DFT results

Task: estimate the DFT (PBE) result for Fe3Cu7Sn3 [#173].
Answer: magnetic moment 0.00 μB per atom

Task: estimate the PBE+U result for AgNiF4 [#14].
Answer: magnetic moment 0.17 μB per atom

Q: What does DFT (r2SCAN) give for NbW2Mo [#6] (at 6 GPa)?
A: The lattice constant a is 2.744 Å, the lattice constant b is 4.481 Å, the lattice constant c is 5.272 Å, the density is 14.47 g/cm³, the mean distance to the nearest neighbour is 2.738 Å and the shortest distance from Mo to its first shell of neighbours is 2.737 Å.

Q: What does DFT (r2SCAN) give for WAlN2 [P3m1] (-1.2% biaxial strain in the (0001) plane)?
A: The lattice constant a is 2.942 Å, the lattice constant c is 5.812 Å, the density is 9.101 g/cm³, the mean distance to the nearest neighbour is 1.888 Å, the shortest distance from Al to its first shell of neighbours is 1.827 Å and the longest distance from Al to its first shell of neighbours is 1.863 Å.

Task: estimate the DFT (PBE) result for LaFeO3 [Pm-3m].
Answer: magnetic moment 0.60 μB per atom
In the lab, LaFeO3 (orthorhombic perovskite, Pnma) shows a saturation moment per atom of 0.0088 μB (single crystal, in a saturating field, weak ferromagnetic moment of canted antiferromagnet, bulk).

Task: estimate the DFT (PBE) result for CdInAlO4 [#74] (+3% biaxial strain in the (001) plane).
Answer: electron effective mass 0.21 electron masses

Task: estimate the PET-MAD-S 1.6 (machine-learned potential) result for rock-salt LaAs [#225].
Answer: volume 29.1 Å³ per atom
As measured, it has a volume of 29.09 Å³/atom (diffraction).

Task: estimate the DFT (PBE) result for GeSi4 [R-3m] (+1.5% uniaxial strain along [1-100]).
Answer: lattice constant c 47.66 Å, density 2.897 g/cm³, mean distance to the nearest neighbour 2.375 Å, shortest distance from Ge to its first shell of neighbours 2.405 Å, longest distance from Ge to its first shell of neighbours 2.486 Å and mean transverse strain -0.289 %

Q: What does SevenNet-0 (machine-learned potential) give for KLaRu2O6 [#123] (-1.2% uniaxial strain along [001])?
A: The energy relative to the unstrained cell is 0.990 meV/atom and the uniaxial stress, positive in tension is -2.111 GPa.

Task: estimate the DFT (PBEsol) result for CoNiO3 [R-3] (-4.5% biaxial strain in the (0001) plane, other dimensions held).
Answer: calculated band gap 0.00 eV

Q: What does PBE+SOC give for TaVSe5 [#107] (at 4 GPa)?
A: The density of states within about 0.2 eV of the Fermi level is 0.618 states/eV per atom.

Task: estimate the DFT-LDA result for ordered Sc0.25In0.5Al0.25N [#156] (on the lattice of ScIn2GaN4).
Answer: calculated smallest direct gap 0.994 eV

Task: estimate the RPBE result for ordered ZrSnS3.5Se0.5 [#156] (at 0.5 GPa).
Answer: calculated band gap 0.51 eV

Q: What does hybrid DFT (HSE06) give for Janus SnSSe (+3.6% uniaxial strain along [11-20], other dimensions held)?
A: The calculated smallest direct gap is 1.682 eV.

Task: estimate the PBE+D3(BJ) result for β-Sn3N4.
Answer: bulk modulus 106 GPa
In experiments on Sn3N4 (γ, spinel, Fd-3m), the bulk modulus is 149 GPa (equation of state).

Q: What does PBE+D3(BJ) give for GaB3N3As [#25] (remark: doubtful)?
A: The mean electronic relative permittivity is 6.922 and the long-wavelength refractive index (mean over directions) is 2.631.

Q: What does DFT (PBE) give for AuGaTe2 [#160] (on the lattice of AuInTe2)?
A: The mean Fermi velocity is 3.514 10⁵ m/s.

Q: What does DFT (PBEsol) give for Li2Sn2O5 [#37]?
A: The electron effective mass is 0.41 electron masses.

Task: estimate the PW91 result for rock-salt GaP [Fm-3m].
Answer: density of states within about 0.2 eV of the Fermi level 0.564 states/eV per atom, mean Fermi velocity 8.045 10⁵ m/s and energy relative to the wurtzite structure 377.5 meV/atom

Task: estimate the PET-OMat-S (machine-learned potential) result for Ta2VN3 [#174] (remark: without LO-TO splitting).
Answer: highest zone-center phonon 659 cm⁻¹

Q: What does DFT (PBEsol) give for BaAl4 [#139] (-4.5% biaxial strain in the (100) plane)?
A: The volume is 21.8 Å³ per atom.

Task: estimate the PET-OMAD-S (machine-learned potential) result for cubic Cs3Sb (-1.2% uniaxial strain along [110]).
Answer: energy relative to the unstrained cell -1.060 meV/atom and uniaxial stress, positive in tension 0.176 GPa

Task: estimate the HSE06@PBE result for YAl3O6 [#146] (on the lattice of InAl3O6).
Answer: calculated band gap 7.19 eV

Q: What does PET-OMAD-S (machine-learned potential) give for Au2Ag7Sn3 [#38]?
A: The shear modulus (Hill average) is 8.83 GPa, the Young's modulus (Hill average) is 25.69 GPa, the Poisson's ratio (Hill average) is 0.454, the longitudinal speed of sound in a polycrystal is 3.072 km/s, the transverse speed of sound in a polycrystal is 0.892 km/s and the elastic Debye temperature is 114.0 K.